Computed values

fcc Ir (Fm-3m) by optB88-vdW -> bulk modulus 343 GPa [observed: bulk modulus 371 GPa (polycrystal, 298 K)]
monoclinic Al₃H₃Mn₂O₁₄Si₃ (No. 11) by BEEF-vdW -> bulk modulus 124 GPa
B2 CoAl (Pm-3m) by vdW-DF2 -> bulk modulus 162 GPa [observed: bulk modulus 162 GPa (CsCl type)]
wurtzite cadmium selenide (No. 186) by r2SCAN0 -> bulk modulus 54 GPa [observed: bulk modulus 53 GPa]
rock salt lanthanum monosulfide by r2SCAN+rVV10, Reuss's bound at 300 K -> bulk modulus 84 GPa [observed: bulk modulus 83 GPa (fcc)]
hexagonal pentatitanium trisilicide by rev-vdW-DF2 -> bulk modulus 143 GPa [observed: bulk modulus 140 GPa (single crystal, Hill average of elastic constants measured by resonance)]
rhombohedral antimony telluride (No. 166) by BEEF-vdW -> bulk modulus 11 GPa [observed: bulk modulus 30.2 GPa (powder, high-pressure X-ray diffraction)]
Ti2AlC MAX phase (P63/mmc) by rVV10 -> bulk modulus 138 GPa [observed: bulk modulus 139.6 GPa (polycrystal, 298 K, resonant ultrasound spectroscopy)]